Computed values

At the PET-OMAD-S (machine-learned potential) level, rhombohedral Ti [R3̄m, No. 166] (-0.8% uniaxial strain along [1-100]) shows an average volume per atom of 17 Å³ per atom. Experiment gives unstrained Ti (P63/mmc) a volume of 17.64 Å³/atom (diffraction).
According to HSE06, monoclinic LaGaSe₂ [Cm, No. 8] has a calculated bandgap of 0.8 eV.
At the GGA-PBEsol level, Mg2Ga2O5 [P63/mmc] (remark: without LO-TO splitting) shows a highest Γ-point phonon frequency of 680 cm⁻¹.
At the MEAM (force field) level, orthorhombic Cr₃Fe₅ [Cmmm, No. 65] (-2% biaxial strain in the (001) plane) shows a total energy per atom referenced to zero strain of 4.275 meV per atom and an average in-plane stress (σxx + σyy)/2 (tensile > 0) of -3.054 GPa.
At the GGA-PBEsol level, trigonal NbGeC₂ [P3m1, No. 156] (+2% biaxial strain in the (0001) plane, other dimensions held) shows a N(E) within ~0.4 eV of EF of 0.332 states/eV per atom, a total energy per atom referenced to zero strain of 13.06 meV per atom and an average in-plane stress (σxx + σyy)/2 (tensile > 0) of 7.949 GPa.
At the r²SCAN level, monoclinic Ir₂Ga₅ [C2/c, No. 15] shows an incompressibility of 123 GPa.
According to HISS, USiS [P4/nmm] (+0.8% biaxial strain in the (001) plane) has a net magnetic moment μ of 0.7 Bohr magnetons per atom.
According to r²SCAN+D3(BJ), triclinic C₁₄H₄F₆N₄ [P1̄, No. 2] has a calculated Eg^dir of 2.334 eV.
According to HSE06, trigonal SnMg₂S₃ [P3m1, No. 156] has a D_calc of 2.827 g/cm^3, an average nearest-neighbor distance ⟨dNN⟩ of 2.496 angstrom, an a of 4.028 angstrom, a c-axis length of 11.02 angstrom and a mean bond length between the Sn site and its 4 nearest neighbours of 2.819 angstrom.
At the evGW0@PBEsol level, trigonal TiSn₂O₆ [P3̄1m, No. 162] (on the lattice of ZrSn2O6) shows a calculated bandgap of 3.9 eV.
According to HSE06, rhombohedral Ir₄Sb₄TeS₃ [R3, No. 146] (on the lattice of Ir4Bi4TeS3) has an average nearest-neighbor distance ⟨dNN⟩ of 2.556 angstrom and a mean bond length between the Sb site and its 4 nearest neighbours of 2.628 angstrom.
According to MACE-MPA-0 (machine-learned potential), orthorhombic Co₂PtCu₂Al₃ [Pmm2, No. 25] has an average volume per atom of 13 Å³ per atom.
At the r²SCAN level, tetragonal ZrCoZn₅ [P4/mmm, No. 123] (-1.6% biaxial strain in the (001) plane) shows an average volume per atom of 15 Å³ per atom.
At the r²SCAN level, cubic TiRh₇ [Fm3̄m, No. 225] (+2% biaxial strain in the (110) plane, other dimensions held) shows an average nearest-neighbor distance ⟨dNN⟩ of 2.693 angstrom, a shortest Ti–X distance (X in the first shell) of 2.693 angstrom and a maximum first-shell bond length around titanium of 2.747 angstrom.
At the GGA-PBEsol level, orthorhombic Ba₃GaAlSn₂ [Imm2, No. 44] shows a lowest q = 0 optical phonon frequency ν_opt (minus sign if imaginary) of 43.89 cm⁻¹.
At the GGA-PBEsol level, rhombohedral Li₇NbO₆ [R3, No. 146] (+1% biaxial strain in the (11-20) plane) (remark: doubtful) shows an electron effective mass m* of 2.54 m0.
At the PBEsol+DMFT level, orthorhombic Fe₃Ni₅ [Cmmm, No. 65] shows a largest lasting magnetic moment of any d shell in the paramagnetic regime of 2.320 μ_B and a max. d-shell μ_inst of 2.622 μ_B.
According to GGA-PBEsol, tetragonal HfTa₄W₅ [P4/mmm, No. 123] has an optical reflectivity at a wavelength of 589 nm of 51.74 % and a real refractive index (193 nm) of 1.347.
According to r²SCAN+D3(BJ), triclinic C₄H₈N₁₀S₈ [P1̄, No. 2] has a calculated bandgap of 1.1 eV.
According to r²SCAN, orthorhombic WAlO₄ [Cmmm, No. 65] (+1.5% uniaxial strain along [010]) has an a of 6.331 angstrom, a b lattice parameter of 6.735 angstrom, a c-axis length of 2.811 angstrom, a D_calc of 7.614 g/cm^3, an average nearest-neighbor distance ⟨dNN⟩ of 1.904 angstrom and a shortest Al–X distance (X in the first shell) of 1.886 angstrom. Experiment gives unstrained WAlO4 (C2/m) a density of 7.69 g/cm³ (single crystal).
At the PET-MAD-S 1.6 (machine-learned potential) level, monoclinic ZnIn₂SnN₄ [Pm, No. 6] (on the lattice of ZnGa2SnN4) shows a G_Hill of 44.09 GPa, a Hill-averaged Young's modulus of 125.5 GPa, an isotropic Poisson ratio (VRH) of 0.423, a polycrystalline P-wave velocity of 6.502 km/s, a transverse acoustic velocity vT in polycrystalline form of 2.371 km/s and a Debye temperature (elastic) of 346.0 K.
At the HSE06 level, trigonal IrNi₇Ge₄ [P3̄m1, No. 164] shows an average volume per atom of 12 Å³ per atom.
At the GGA-PBEsol level, tetragonal Zr₈V [I4/mmm, No. 139] (-1.5% biaxial strain in the (001) plane) shows an average volume per atom of 21 Å³ per atom.
According to GGA-PBEsol, Si5CSn4 [R3m] has a calculated bandgap of 0.0 eV.